## neodymium nickel phosphide NdNi2P2 (space group I4/mmm)
MS-PBEl results
remark: doubtful: the cell isn't fully relaxed
volume: 14.5 Å³/atom

## As3 Ga3 In2 Sb2 (space group Imm2)
PBEsol results
volume: 27.1 Å³/atom

## chromium tin silicide Cr6SnSi (space group Pm-3)
r²SCAN results
volume: 12.4 Å³/atom

## Ag1 O6 Sb1 Sr2 (space group I4/m)
LAK results
volume: 13.8 Å³/atom

## Sc2TiO5 (space group Cmcm)
HSE06 results
volume: 12.4 Å³/atom

## calcium magnesium carbide CaMg3C6 (space group Pm)
Hartree-Fock results
volume: 14.3 Å³/atom

## Na5AgAs2S8 (space group Pm)
PET-OMAD-S (machine-learned potential) results
volume: 25.4 Å³/atom

## stage-1 LiC6
r²SCAN results
volume: 8.4 Å³/atom

## cesium rubidium magnesium bromide CsRb2MgBr5 (space group Immm)
MACE-MPA-0 (machine-learned potential) results
volume: 39.2 Å³/atom

## palladium phosphide Pd4P (space group I4_1/a)
PBEsol results
volume: 14.4 Å³/atom

## magnesium aluminum niobium carbide Mg2AlNb6C3 (space group Cm)
HSE03 results
volume: 15.3 Å³/atom

## As2 Cd2 Pb1 Sb2 Sn1 (space group P1)
r²SCAN results
volume: 32.4 Å³/atom

## praseodymium rhodium silicide PrRh2Si2 (space group I4/mmm)
SevenNet-l3i5 (machine-learned potential) results
volume: 17.4 Å³/atom

## C40 TiSi2 (space group P6222)
HSE06 results
volume: 13.9 Å³/atom
measured: TiSi2 (Fddd): volume = 14.14 Å³/atom (diffraction)

## La1 O1 S1 (space group Cmce)
MACE-MPA-0 (machine-learned potential) results
volume: 19.6 Å³/atom
measured: volume = 19.43 Å³/atom (diffraction)

## Cd3 Mg2 S1 Te4 (space group Imm2)
PBEsol results
volume: 31.5 Å³/atom

## AgCu (space group P4/mmm)
r2SCAN+D4 results
volume: 14.2 Å³/atom

## strontium calcium telluride SrCaTe4 (space group P4/nbm)
MS0 results
volume: 33.6 Å³/atom

## MgCdSTe (space group P4/mmm)
PET-MAD-S 1.6 (machine-learned potential) results
volume: 23.6 Å³/atom

## calcium nickel antimonide CaNi4Sb2 (space group I4/mcm)
PBEsol results
volume: 15.9 Å³/atom

## Ge3 Se1 Te2 (space group P3m1)
PBEsol results
volume: 24.5 Å³/atom

## Pt2CuIn4 intermetallic (space group R-3m)
PBEsol results
volume: 20.4 Å³/atom

## Co2Pt3 (space group Fmmm)
r²SCAN results
volume: 13.8 Å³/atom

## HfSnPtSe6 (space group R3)
rVV10 results
volume: 25.5 Å³/atom